When Co<sub>3</sub>CdN (space group Pm-3m, #221) is calculated with r2SCAN, the net spin moment is 0.75 Bohr magnetons per atom. When SrMn7O12 (space group Im-3) is calculated with r2SCAN, the V/N is 10.1 Å³/atom. When HfNb<sub>3</sub> (space group Fm-3m, #225) is calculated with derived from ABINIT (r²SCAN) and from the RPA on formation and cohesion (on r²SCAN's orbitals), the RPA–DFT formation energy discrepancy is 0.003 eV/atom. We ran r²SCAN+U on LiFeSi<sub>4</sub>O<sub>10</sub> (space group P2/c, #13) and found that its formation energy from the elements is -2.82 eV/atom. We ran r²SCAN+rVV10 on the (0001) surface of NdRuCl (space group P-3m1) and found that its work function Φ is 4.59 eV. When Tl<sub>3</sub>PaF<sub>8</sub> (space group Pm-3m, #221) is calculated with HSE06, the theoretical E<sub>g</sub>^dir is 4.42 eV. We ran r²SCAN+rVV10 on C<sub>5</sub>H<sub>11</sub>PN<sub>2</sub>F<sub>4</sub> (space group P-1, #2) and found that its V/N is 8.2 Å³/atom. As measured, it has a volume of 8.93 Å³/atom (173 K, diffraction). We ran HSE06 on Ruddlesden–Popper Sr<sub>3</sub>Ti<sub>2</sub>O<sub>7</sub> and found that its theoretical E<sub>g</sub>^dir is 3.73 eV. We ran r²SCAN+rVV10 on Li<sub>2</sub>AgBi (space group F-43m, #216) and found that its formation energy from the elements is -0.38 eV/atom. When Ba3Sc2F12 (space group P4/mbm) is calculated with diffusion Monte Carlo on cohesion (with LDA's fixed nodes, against r²SCAN), the DMC correction to the cohesive energy is -0.03 eV/atom. When RbTl2Bi (space group Fm-3m) is calculated with r²SCAN+rVV10, the ρ is 8.72 g/cm³, the energy above the convex hull of competing phases is 46 meV per atom and the cohesion energy is 2.25 eV/atom. We ran r²SCAN+rVV10 on the (010) surface plane of CdZn<sub>2</sub>Te<sub>3</sub> (space group Cc, #9) and found that its VBM depth below vacuum is 5.42 eV. When Zr3SiO (space group Cmcm) is calculated with the RPA on the bulk modulus (on r²SCAN's orbitals), the B<sub>0</sub> (RPA) is 163.3 GPa. When RbLiPbO<sub>3</sub> (space group Cmcm, #63) is calculated with r2SCAN, the ion-clamped dielectric constant (r²SCAN) is 3.80. When Ta3Ga2 (space group P4/mbm) is calculated with r2SCAN, the shear modulus μ is 120 GPa and the modulus of elasticity in tension is 300 GPa. We ran r2SCAN on the (01-11) surface of BaSr2MgSi2O8 (space group P-3m1) and found that its γ<sub>surf</sub> is 1.06 J m⁻².